{"formula": "Ca8N2P2TeSe", "sg": "#38", "xc": "DFT-PBEsol", "theoretical band gap [eV]": 0.67}
{"formula": "BaYCa2Pt", "sg": "#123", "xc": "DFT-HSE06", "theoretical band gap [eV]": 0.00}
{"formula": "Ta2Co", "sg": "I4/mcm", "case": "+2% biaxial strain in the (110) plane", "xc": "DFT-HSE06", "theoretical band gap [eV]": 0.00, "measured": "unstrained Ta2Co (C16, I4/mcm): band gap 0 eV (a metal, no gap)"}
{"formula": "SrAcInO4", "sg": "I4mm", "xc": "DD-RSH-CAM", "theoretical band gap [eV]": 5.33}
{"formula": "cadmoselite (CdSe)", "case": "-1% uniaxial deformation along [1-100]", "xc": "DFT-HSE06", "theoretical band gap [eV]": 1.53, "measured": "unstrained CdSe (wurtzite, P63mc): band gap 1.75 eV (300 K)"}
{"formula": "AgInSe2", "sg": "#166", "case": "+1.5% isotropic strain within the (11-20) plane", "xc": "TM", "theoretical band gap [eV]": 0.00, "measured": "unstrained AgInSe2 (chalcopyrite, I-42d): band gap 1.24 eV"}
{"formula": "In2SSe2", "sg": "Imm2", "xc": "DD-PBE0", "theoretical band gap [eV]": 1.82}
{"formula": "Ta5Hg", "sg": "P4/mmm", "xc": "DFT (LDA)", "theoretical band gap [eV]": 0.00}
{"formula": "NaSbSe2", "sg": "R-3m", "case": "-1.5% biaxial strain in the (11-20) plane", "xc": "MS0", "theoretical band gap [eV]": 0.78, "measured": "unstrained NaSbSe2 (Fm-3m): band gap 1.3 eV (298 K, approximate)"}
{"formula": "Al4NAs2Sb", "sg": "#82", "xc": "DFT-HSE06", "theoretical band gap [eV]": 0.66}
{"formula": "HfV2S3Se3", "sg": "P3m1", "case": "on the lattice of HfSn2S3Se3", "xc": "r2SCAN+rVV10", "theoretical band gap [eV]": 0.00}
{"formula": "IrAgCu3", "sg": "Cm", "xc": "DFT (LDA)", "theoretical band gap [eV]": 0.00}
{"formula": "GaPOS3", "sg": "P1", "xc": "evGW@r2SCAN", "theoretical band gap [eV]": 5.42}
{"formula": "Ta2NbS6", "sg": "#8", "xc": "HSE06+D3(BJ)", "theoretical band gap [eV]": 0.00}
{"formula": "IrBiS", "sg": "#29", "case": "fixed IrSbS cell", "xc": "DD-r2SCANH", "theoretical band gap [eV]": 1.02}
{"formula": "Sn5Ge2Si3", "sg": "#160", "case": "at 1 gigapascals", "xc": "DFT-PBEsol", "theoretical band gap [eV]": 0.00}
{"formula": "BaCuZnGa", "sg": "R3m", "xc": "DFT-r2SCAN", "theoretical band gap [eV]": 0.00}
{"formula": "Al2GaB2P5", "sg": "#8", "case": "+4.5% uniaxial deformation along [010], cell otherwise fixed", "xc": "DSH", "theoretical band gap [eV]": 1.56}
{"formula": "HfTa4NbC6", "sg": "P3m1", "xc": "DFT-HSE06", "theoretical band gap [eV]": 0.00}
{"formula": "In3AlN3P", "sg": "#156", "xc": "PBE0", "remark": "doubtful: the run may have ended in a false, metastable or unconverged electronic or spin state", "theoretical band gap [eV]": 0.24}
{"formula": "LiAgGa2Te4", "sg": "#82", "case": "+3.6% uniaxial deformation along [110]", "xc": "vdW-DF3-opt1", "theoretical band gap [eV]": 0.92}
{"formula": "SrAgRhH6", "sg": "#216", "case": "fixed CaAgRhH6 cell", "xc": "MS2", "theoretical band gap [eV]": 2.68}
{"formula": "Ti2SiAsTe2", "sg": "#115", "xc": "r2SCAN+D3(BJ)", "theoretical band gap [eV]": 0.00}
{"formula": "Sn5Se3Te2", "sg": "#12", "case": "fixed Pb5Se3Te2 cell", "xc": "DFT-HSE06", "theoretical band gap [eV]": 0.21}
{"formula": "Sr2GeSe4", "sg": "#40", "xc": "r2SCANh", "theoretical band gap [eV]": 2.76, "measured": "band gap 2.0 eV (optical)"}
{"formula": "Cu2ZnGeTe2Se2", "sg": "#1", "xc": "DFT-r2SCAN", "theoretical band gap [eV]": 0.24}
{"formula": "γ-Si3N4", "xc": "HSE12s", "theoretical band gap [eV]": 4.91, "measured": "band gap 4.8 eV (cubic spinel, powder, soft X-ray absorption and emission spectroscopy)"}
{"formula": "Ti4N4At3Br", "sg": "Fmm2", "xc": "HSE06+D3(BJ)", "theoretical band gap [eV]": 0.00}
{"formula": "Ni2In2Sb", "sg": "#164", "xc": "DFT-HSE06", "theoretical band gap [eV]": 0.00}
{"formula": "Ag3SF", "sg": "#146", "xc": "AK13", "theoretical band gap [eV]": 1.35}
{"formula": "InAu2Sb", "sg": "Pm", "case": "-0.75% uniaxial strain along [010]", "xc": "HSEsol+SOC", "remark": "doubtful: it relaxed to a cell whose proportions differ from the given one's by over 8%", "theoretical band gap [eV]": 0.00}
{"formula": "Mg2GeO4", "sg": "#164", "xc": "DFT (LDA)", "theoretical band gap [eV]": 3.41, "measured": "Mg2GeO4 (spinel, Fd-3m): optical gap 5.1 eV (film, spectroscopic ellipsometry)"}